At the PBE+D3(BJ) level, orthorhombic AlAs4In6Sb3 [Imm2, orthorhombic] (-0.5% (001) biaxial strain) shows a mean atomic volume of 30.5 Å3/atom.
According to rev-vdW-DF2, trigonal Au3PdSn [P3m1, trigonal] has an electronic density of states near the Fermi level (within about 0.2 eV) of 0.420 states/eV per atom.
At the PBE level, orthorhombic SiTi [Cmmm, orthorhombic] (-1.6% strain applied along the [001] axis) shows a lowest optical phonon frequency at Γ (imaginary shown as negative) of 127.0 cm-1.
According to PBEsol, hexagonal Fe2Y [P63/mmc, hexagonal] (FM spin arrangement) has a mean atomic volume of 15.2 Å3/atom.
At the PBEsol level, monoclinic NbO6RuSr2 [C2/m, monoclinic] ([010] axis strained by +2%, remaining dimensions unchanged) shows a net magnetization of 0.10 μB/atom.
According to HSE06@PBE, monoclinic ordered MgGe0.5Si0.5O3 [Cc, monoclinic] (+2.4% biaxial strain parallel to (010), zero out-of-plane strain) has a calculated direct gap Eg,dir of 5.205 eV.
According to PBE, rhombohedral S8Sn3Zr [R-3m, rhombohedral] (-0.75% (0001) biaxial strain) has an effective mass of electrons of 0.47 m₀.
At the PBE level, perovskite BaO3Sn shows an enthalpy of formation of -2.17 eV atom⁻¹.
According to PBE, hexagonal CdRh [P63/mmc, hexagonal] has an electronic density of states near the Fermi level (within about 0.2 eV) of 0.787 states/eV per atom and a mean Fermi velocity ⟨vF⟩ of 4.841 10⁵ m/s.
According to HSE06@PBE, ZnO [F-43m] has a calculated energy gap of 2.44 eV. Experimentally, it has a band gap of 3.27 eV (zinc blende).
According to PBE, tetragonal ordered Sn0.5Si0.5O2 [P-421m, tetragonal] (-0.75% (001) biaxial strain) has an out-of-plane strain normal to (001) of 0.437 %.
At the PBE level, wurtzite InSb shows a mean atomic volume of 36.2 Å3/atom. Experimentally, InSb (F-43m) has a volume of 33.98 Å³/atom (diffraction).
At the PET-OMat-S (machine-learned potential) level, Ni2PCl [P-4m2] (+0.8% biaxial strain in the (110) plane) shows an E(ε) − E(0) of 0.662 meV per atom and an avg. in-plane stress (+ = tension) of 0.852 GPa.
According to MACE-MPA-0 (machine-learned potential), MgB2TiO6 [R-3] has a lowest optical phonon frequency at Γ (imaginary shown as negative) of 221.0 cm-1.
According to LDA, tetragonal ordered Ba0.5Sr0.25Ca0.25TiO3 [I4/mmm, tetragonal] (+2% (110) biaxial strain) has an a of 5.511 Å, a cell parameter along the c axis of 15.82 Å, a mass density of 5.434 g/cc, a mean nearest-neighbor separation of 2.100 Å, a min. Ti–1NN distance of 1.917 Å and a maximum first-shell Ti–neighbour separation r_max of 2.032 Å.
At the PBEsol level, L12 AlNi3 shows a net magnetization of 0.18 μB/atom. In experiments on it, the saturation moment per atom is 0.0563 μB (magnetization measurement).